Calculated properties

When MnRh2Sb [Fm-3m] (on the lattice of MnCo2Sb) is calculated with SevenNet-l3i5 (machine-learned potential), the wavenumber of the lowest-lying optical phonon at the Brillouin zone centre (negative if imaginary) is 169.6 cm⁻¹. We ran PBEsol on TaAu3 [Pmmm] and found that its density of states within about 0.2 eV of the Fermi energy is 0.564 states/eV per atom, its mean Fermi speed is 5.297 10⁵ m/s, its polarization-averaged intraband plasma energy is 5.623 eV, its ρ × λ (directional average) is 10.43 10⁻¹⁶ Ω m² and its energy relative to the P4/mmm phase is 58.44 meV/atom. We ran PBEsol on PbS2 [Pnnm] (remark: without LO-TO splitting) and found that its ω_max(Γ) is 486 cm⁻¹. When MnCo2Ge [Fm-3m] (at 5 GPa) is calculated with HSE06, the calculated band-gap energy is 0.00 eV. Measurements on MnCo2Ge (L21 Heusler, Fm-3m) at ambient pressure find a band gap of 0 eV (metallic, no gap). We ran SG4 on Na2LiZr3Rh3Sn3 [Imm2] and found that its mixing energy relative to LiZrRhSn and NaZrRhSn in the F-43m structure is 4.342 meV/atom. We ran r²SCAN+D3(BJ) on GaAlTeS [P3m1] (-0.8% biaxial strain in the (0001) plane) and found that its strain along the (0001) plane normal is 0.570 %. We ran DD-r²SCANH on alpha-nitrogen (N) (at 1.5 GPa) and found that its calculated band-gap energy is 13.83 eV. In experiments on N2 (Pa-3), the optical gap is 8.5 eV (film, 6 K, VUV absorption). When HfSi3C4 [P-4m2] is calculated with r²SCAN, the volumetric mass density is 5.539 g/cm³, the average distance from each atom to its closest neighbor is 1.935 Å, the cell parameter a is 3.187 Å, the lattice parameter c is 9.171 Å and the avg. NN distance at the Hf site (4 neighbors) is 2.122 Å. We ran r²SCAN on Sc3NiCu2 [Cmmm] (+3% biaxial strain in the (001) plane) and found that its V/N is 17.0 Å3/atom. We ran PBEsol on Ag2Se [Cmcm] and found that its density of states within about 0.2 eV of the Fermi energy is 0.156 states/eV per atom and its energy relative to the P212121 phase is 28.12 meV/atom. We ran r²SCAN on Ba2SrMg2P4 [C2/m] and found that its average electron effective mass is 0.39 mₑ. We ran AM05 on inverse Heusler Fe2CoGa and found that its density of states within about 0.2 eV of the Fermi energy is 0.780 states/eV per atom, its mean Fermi speed is 2.479 10⁵ m/s, its degree of spin polarisation around EF is -40.43 % and its largest atomic spin magnetic moment is 2.523 μ_B. We ran SCAN on In5P4Sb [I-4m2] (-1% biaxial strain in the (001) plane) and found that its calculated lowest direct band-gap energy E_dir is 0.242 eV. When SiN2 [Pa-3] is calculated with HSE06, the calculated band-gap energy is 6.73 eV. When Cu2Sc2S3Te [C2] is calculated with HSE06, the average electron effective mass is 0.48 mₑ. When CdZn3S4 [R3m] is calculated with HSE06, the calculated band-gap energy is 2.68 eV. As measured, Cd0.25Zn0.75S (alloy, P63mc) has a band gap of 3.2 eV (film, optical absorption).